Calculated properties

Q: What does r2SCAN+U+rVV10 give for orthorhombic molybdenum hexafluoride (without spin polarization)?
A: The atomic volume is 13 Å^3/atom.
In experiments on MoF6 (Pnma), the volume is 14.84 Å³/atom (diffraction).

Task: estimate the r2SCAN result for an In7MgNa2(101) slab [P-4m2].
Answer: surface energy 0.5 J/m^2

Task: estimate the r2SCAN result for Ga2ScN3 [Pnma].
Answer: ρ 5.39 g/cm³, signed distance to the hull of all other phases (positive above) 260 meV atom⁻¹ and atomization energy per atom 4.91 eV per atom

Task: estimate the r2SCAN+rVV10 result for a BiCdNa(010) slab [Pnma].
Answer: work function Φ 3.7 eV

Task: estimate the r2SCAN result for Ag2ZnRuO4 [P2/c] (remark: the magnetic order is undecided).
Answer: highest magnetic moment on any atom 1.17 μB, magnetization 0.23 T, absolute value of the spin polarization at E_F 100 % and magnetic energy difference ΔE = E_other − E_FM (lowest-energy other order) 0.0 meV per magnetic atom

Task: estimate the r2SCAN result for SrAg2As2O7 [P1].
Answer: atomic volume 15 Å^3/atom

Q: What does r2SCAN give for CdK4AsP [R3m]?
A: The bulk elastic modulus is 17 GPa.

Task: estimate the r2SCAN+rVV10 result for GaP3N6 [P6/mmm].
Answer: computed electronic band gap 2.6 eV

Q: What does r2SCAN+rVV10 give for GeSiN2S [Cc]?
A: The formation energy is -0.7 eV per atom.

Task: estimate the r2SCAN result for Zr2TiO6 [P212121].
Answer: ρ 5.08 g/cm³, signed distance to the hull of all other phases (positive above) 44 meV atom⁻¹ and atomization energy per atom 7.24 eV per atom

Q: What does r2SCAN+rVV10 give for tellurium disulfide (TeS2) [P-3m1]?
A: The net spin moment is 0.0 μ_B/atom.

Q: What does r2SCAN+rVV10 give for IrIBr2 [C2/m] (without spin polarization)?
A: The ρ is 6.97 g/cm³ and the atomization energy per atom is 3.31 eV per atom.

Task: estimate the r2SCAN result for Al2In3N5 [C2].
Answer: formation energy -0.7 eV per atom

Task: estimate the r2SCAN+rVV10 result for As4Te2S4 [I41/amd].
Answer: computed electronic band gap 1.4 eV

Task: estimate the r2SCAN+rVV10 result for Zr3AlN5 [C2/m].
Answer: computed electronic band gap 1.2 eV

Task: estimate the r2SCAN+U result for Fe4ZnMgO8 [R3m].
Answer: atomic volume 11 Å^3/atom